When Heusler-type Mn3Si is calculated with DFT (r2SCAN), the largest atom-resolved magnetic moment is 3.08 Bohr magnetons, the saturation magnetisation μ_0M_s is 0.26 T, the magnitude of the spin polarization at the Fermi level is 100 % and the min(E_non-FM) − E_FM is -124 meV per magnetic atom. Experiment gives it an ordered moment of 0.19 μB (DO3, for Mn, A,C site).
We ran DFT (r2SCAN) on orthorhombic Cu2K7F11 [Amm2] and found that its largest atom-resolved magnetic moment is 0.72 Bohr magnetons, its saturation magnetisation μ_0M_s is 0.00 T and its min(E_non-FM) − E_FM is -45 meV per magnetic atom.
When orthorhombic MnBaAs2 [Amm2] is calculated with DFT (r2SCAN), the largest atom-resolved magnetic moment is 4.00 Bohr magnetons, the saturation magnetisation μ_0M_s is 0.00 T and the min(E_non-FM) − E_FM is -426 meV per magnetic atom.
When monoclinic Ta2MnO6 [C2/m] is calculated with DFT (PBE), the largest atom-resolved magnetic moment is 4.08 Bohr magnetons, the saturation magnetisation μ_0M_s is 0.00 T and the min(E_non-FM) − E_FM is -7 meV per magnetic atom.
When tetragonal MnS [I4/mmm] is calculated with DFT (r2SCAN), the largest atom-resolved magnetic moment is 3.95 Bohr magnetons, the saturation magnetisation μ_0M_s is 0.00 T and the min(E_non-FM) − E_FM is -437.7 meV per magnetic atom. Experimentally, MnS (α, Fm-3m) has an ordered moment of 5 μB (for Mn, 4.2 K).
When monoclinic CoNiSe4 [P2_1/c] is calculated with DFT (r2SCAN) (remark: the magnetic order is undecided), the largest atom-resolved magnetic moment is 1.17 Bohr magnetons and the magnitude of the spin polarization at the Fermi level is 0.0 %.
We ran DFT (r2SCAN) on C14 Co3Mo2Si (remark: the magnetic order is undecided) and found that its largest atom-resolved magnetic moment is 0.71 Bohr magnetons, its saturation magnetisation μ_0M_s is 0.11 T, its magnitude of the spin polarization at the Fermi level is 19 % and its min(E_non-FM) − E_FM is -1 meV per magnetic atom.
We ran DFT (r2SCAN) on rhombohedral RhCdO3 [R-3] and found that its largest atom-resolved magnetic moment is 0.46 Bohr magnetons, its saturation magnetisation μ_0M_s is 0.19 T, its magnitude of the spin polarization at the Fermi level is 60 % and its min(E_non-FM) − E_FM is 5 meV per magnetic atom.
When monoclinic In2GdNaBr6 [C2] is calculated with DFT (r2SCAN), the largest atom-resolved magnetic moment is 6.98 Bohr magnetons, the saturation magnetisation μ_0M_s is 0.21 T and the min(E_non-FM) − E_FM is 0.0 meV per magnetic atom.
We ran r²SCAN+rVV10 on Sr4Fe2Te4I5 [I4/m] and found that its largest atom-resolved magnetic moment is 3.21 Bohr magnetons, its saturation magnetisation μ_0M_s is 0.00 T and its min(E_non-FM) − E_FM is -175 meV per magnetic atom.
We ran r²SCAN+rVV10 on tetragonal TcCs2I5 [P4/mmm] and found that its largest atom-resolved magnetic moment is 2.90 Bohr magnetons, its saturation magnetisation μ_0M_s is 0.00 T and its min(E_non-FM) − E_FM is -118 meV per magnetic atom.
We ran r²SCAN+U on triclinic NbCrF6 [P-1] and found that its largest atom-resolved magnetic moment is 3.12 Bohr magnetons, its saturation magnetisation μ_0M_s is 0.00 T and its min(E_non-FM) − E_FM is -2 meV per magnetic atom.
We ran PBE+U on monoclinic CoMnO5As [C2/c] and found that its largest atom-resolved magnetic moment is 3.52 Bohr magnetons, its saturation magnetisation μ_0M_s is 0.83 T and its min(E_non-FM) − E_FM is 7 meV per magnetic atom.
When triclinic TiSiTe3 [P-1] is calculated with DFT (r2SCAN), the largest atom-resolved magnetic moment is 0.82 Bohr magnetons, the saturation magnetisation μ_0M_s is 0.00 T and the min(E_non-FM) − E_FM is -2 meV per magnetic atom.
When rhombohedral U3PN4 [R-3m] is calculated with DFT (r2SCAN), the largest atom-resolved magnetic moment is 0.90 Bohr magnetons, the saturation magnetisation μ_0M_s is 0.29 T, the magnitude of the spin polarization at the Fermi level is 100 % and the min(E_non-FM) − E_FM is 13 meV per magnetic atom.
When rhombohedral MoMn7O12 [R3m] is calculated with DFT (r2SCAN), the largest atom-resolved magnetic moment is 4.26 Bohr magnetons, the saturation magnetisation μ_0M_s is 0.00 T, the magnitude of the spin polarization at the Fermi level is 0.0 % and the min(E_non-FM) − E_FM is -9 meV per magnetic atom.
We ran r²SCAN+rVV10 on mullite-type Fe4Bi2O9 and found that its largest atom-resolved magnetic moment is 3.79 Bohr magnetons and its saturation magnetisation μ_0M_s is 0.00 T. In the lab, it shows an ordered moment of 3.52 μB (single crystal, for Fe, 15 K, single-crystal neutron diffraction).
We ran r²SCAN+U+rVV10 on orthorhombic WIBr2 [Cmcm] and found that its largest atom-resolved magnetic moment is 2.01 Bohr magnetons, its saturation magnetisation μ_0M_s is 0.00 T and its min(E_non-FM) − E_FM is -190 meV per magnetic atom.
We ran DFT (r2SCAN) on tetragonal Cu3SrO4 [P4/mmm] and found that its largest atom-resolved magnetic moment is 0.63 Bohr magnetons, its saturation magnetisation μ_0M_s is 0.00 T, its magnitude of the spin polarization at the Fermi level is 0.0 % and its min(E_non-FM) − E_FM is -41 meV per magnetic atom.
We ran DFT (PBE) on hexagonal SnPtGd [P-62m] and found that its largest atom-resolved magnetic moment is 6.96 Bohr magnetons, its saturation magnetisation μ_0M_s is 0.00 T, its magnitude of the spin polarization at the Fermi level is 0.0 % and its min(E_non-FM) − E_FM is -4 meV per magnetic atom.
We ran DFT (PBE) on MnPdTe [F-43m] and found that its largest atom-resolved magnetic moment is 4.17 Bohr magnetons, its saturation magnetisation μ_0M_s is 0.00 T, its magnitude of the spin polarization at the Fermi level is 0.0 % and its min(E_non-FM) − E_FM is -47 meV per magnetic atom.
When SrLaTiMoO6 [P-1] is calculated with DFT (r2SCAN), the largest atom-resolved magnetic moment is 1.41 Bohr magnetons, the saturation magnetisation μ_0M_s is 0.00 T and the min(E_non-FM) − E_FM is -89.1 meV per magnetic atom.
We ran DFT (r2SCAN) on tetragonal Fe4NaAs4 [P4mm] and found that its largest atom-resolved magnetic moment is 2.87 Bohr magnetons, its saturation magnetisation μ_0M_s is 0.00 T, its magnitude of the spin polarization at the Fermi level is 0.0 % and its min(E_non-FM) − E_FM is -175 meV per magnetic atom.
We ran DFT (r2SCAN) on monoclinic TaCaSiO5 [C2/c] and found that its largest atom-resolved magnetic moment is 0.37 Bohr magnetons, its saturation magnetisation μ_0M_s is 0.00 T and its min(E_non-FM) − E_FM is -2 meV per magnetic atom.
When tetragonal Co4FeMnSi2 [P4/mmm] is calculated with DFT (r2SCAN), the largest atom-resolved magnetic moment is 3.23 Bohr magnetons, the saturation magnetisation μ_0M_s is 1.47 T, the magnitude of the spin polarization at the Fermi level is 100 % and the min(E_non-FM) − E_FM is 144 meV per magnetic atom. Experimentally, Co2Fe0.5Mn0.5Si (alloy, Heusler, Fm-3m) has a saturation moment per atom of 1.38 μB (epitaxial film, low temperature, SQUID magnetometry).
We ran DFT (PBE) on monoclinic MnO5S [C2/c] and found that its largest atom-resolved magnetic moment is 1.97 Bohr magnetons, its saturation magnetisation μ_0M_s is 0.00 T and its min(E_non-FM) − E_FM is -99 meV per magnetic atom.
When LiCeBi2 [P4/nmm] is calculated with DFT (r2SCAN), the largest atom-resolved magnetic moment is 1.00 Bohr magnetons and the magnitude of the spin polarization at the Fermi level is 0.0 %.
We ran DFT (PBE) on hexagonal CrBaSe3 [P6_3/mmc] and found that its largest atom-resolved magnetic moment is 2.27 Bohr magnetons, its saturation magnetisation μ_0M_s is 0.00 T, its magnitude of the spin polarization at the Fermi level is 0.0 % and its min(E_non-FM) − E_FM is -33 meV per magnetic atom.
When Ce2CoIn8 [P4/mmm] is calculated with DFT (PBE), the largest atom-resolved magnetic moment is 0.74 Bohr magnetons, the saturation magnetisation μ_0M_s is 0.00 T, the magnitude of the spin polarization at the Fermi level is 0.0 % and the min(E_non-FM) − E_FM is -1 meV per magnetic atom.
We ran r²SCAN+U on tetragonal FeNi2LiO4 [I-4m2] and found that its largest atom-resolved magnetic moment is 3.91 Bohr magnetons, its saturation magnetisation μ_0M_s is 0.00 T and its min(E_non-FM) − E_FM is -131 meV per magnetic atom.
We ran r²SCAN+U on triclinic LiMn2P2O8 [P1] and found that its largest atom-resolved magnetic moment is 4.13 Bohr magnetons, its saturation magnetisation μ_0M_s is 0.75 T and its min(E_non-FM) − E_FM is 4 meV per magnetic atom.
When Mn3Rh4Bi [I4/mmm] is calculated with r²SCAN+rVV10, the largest atom-resolved magnetic moment is 4.03 Bohr magnetons, the saturation magnetisation μ_0M_s is 1.37 T, the magnitude of the spin polarization at the Fermi level is 70 % and the min(E_non-FM) − E_FM is 24 meV per magnetic atom.